According to rev-vdW-DF2, SnI2Cl6 (I4/m, tetragonal) has a formation enthalpy of -0.6 eV/atom.
At the r²SCAN level, CuAgTl2S2 (P21/c, monoclinic) shows a formation enthalpy of -0.3 eV/atom.
At the r2SCAN+rVV10 level, SiPCl (R3m, rhombohedral) shows a formation enthalpy of -0.7 eV/atom.
At the r2SCAN+rVV10 level, LaOBr3 (P21, monoclinic) shows a formation enthalpy of -2.0 eV/atom.
According to r2SCAN+rVV10, SbIO6 (R-3, rhombohedral) has a formation enthalpy of -0.8 eV/atom.
At the r²SCAN level, Ca3IrC3N3 (P63/m, hexagonal) shows a formation enthalpy of -0.8 eV/atom.
According to r²SCAN, ordered Mg0.6Cd0.4 (P4/mbm, tetragonal) has a formation enthalpy of 0.0 eV/atom.
At the r²SCAN level, PbO (P4/nmm, tetragonal) shows a formation enthalpy of -1.2 eV/atom. As measured, PbO (P4/nmm) has a formation enthalpy of -217.3 kJ/mol (litharge, 298 K).
According to r²SCAN, ZrHg (P4/mmm) has a formation enthalpy of -0.3 eV/atom.
At the r²SCAN level, PaCO (C2/m, monoclinic) shows a formation enthalpy of -2.2 eV/atom.
At the r²SCAN level, Nb2MgO6 (R3, rhombohedral) shows a formation enthalpy of -2.9 eV/atom. In the lab, Nb2MgO6 (Pbcn) shows a formation enthalpy of -2.966 eV/atom (powder, DSC heat of reaction of MgO with Nb2O5).
According to r²SCAN, RbScO2 (P63/mmc) has a formation enthalpy of -2.9 eV/atom.
According to rev-vdW-DF2, SnNCl (Pmmn) has a formation enthalpy of -0.3 eV/atom.
According to HSE06, epsilon-In2S3 has a formation enthalpy of -0.6 eV/atom. In the lab, In2S3 (I41/amd) shows a formation enthalpy of -355.6 kJ/mol (298 K).
At the LDA level, RuYNaH6 (F-43m, cubic) shows a formation enthalpy of -0.7 eV/atom.
At the r²SCAN level, AgSr2LiH6 (P4/mmm, tetragonal) shows a formation enthalpy of -0.4 eV/atom.
At the r²SCAN level, KVW3O12 (P1) (no spin) shows a formation enthalpy of -2.4 eV/atom.
According to r²SCAN, BeMoB (P-6m2, hexagonal) has a formation enthalpy of -0.4 eV/atom.
At the PBEsol level, KLiAl2S4 (I-4) shows a formation enthalpy of -1.2 eV/atom.
At the r²SCAN level, Be2Pt2Si (P3m1, trigonal) shows a formation enthalpy of -0.6 eV/atom.
According to r2SCAN+rVV10, ZnSrAs2 (Imm2, orthorhombic) has a formation enthalpy of -0.8 eV/atom.
According to vdW-DF-cx, In2TlCl3 (Cmcm, orthorhombic) has a formation enthalpy of -1.0 eV/atom.
At the r²SCAN level, Cd2Nb2O7 (Ima2) shows a formation enthalpy of -2.4 eV/atom.
At the r²SCAN level, ZnPd2Ca2 (Immm, orthorhombic) shows a formation enthalpy of -0.7 eV/atom.
According to r2SCAN+rVV10, SiBr2Cl4 (C2, monoclinic) has a formation enthalpy of -1.0 eV/atom.
At the HSE06 level, ordered Ga0.8Al0.2N (Imm2, orthorhombic) shows a formation enthalpy of -0.7 eV/atom.
According to r2SCAN+rVV10, ScLaSb (I4/mmm, tetragonal) has a formation enthalpy of -1.0 eV/atom.
At the r2SCAN+rVV10 level, La9Ba3AsSe15 (R3, rhombohedral) shows a formation enthalpy of -2.3 eV/atom.
According to r²SCAN, Th3P4-type La3Te4 has a formation enthalpy of -1.9 eV/atom.
At the r2SCAN+U level, perovskite VNaF3 shows a formation enthalpy of -3.0 eV/atom.
According to r²SCAN, TaNb4Te4 (I4/m) has a formation enthalpy of -0.4 eV/atom.
At the r²SCAN level, calcite LuBO3 (R-3c) shows a formation enthalpy of -3.3 eV/atom.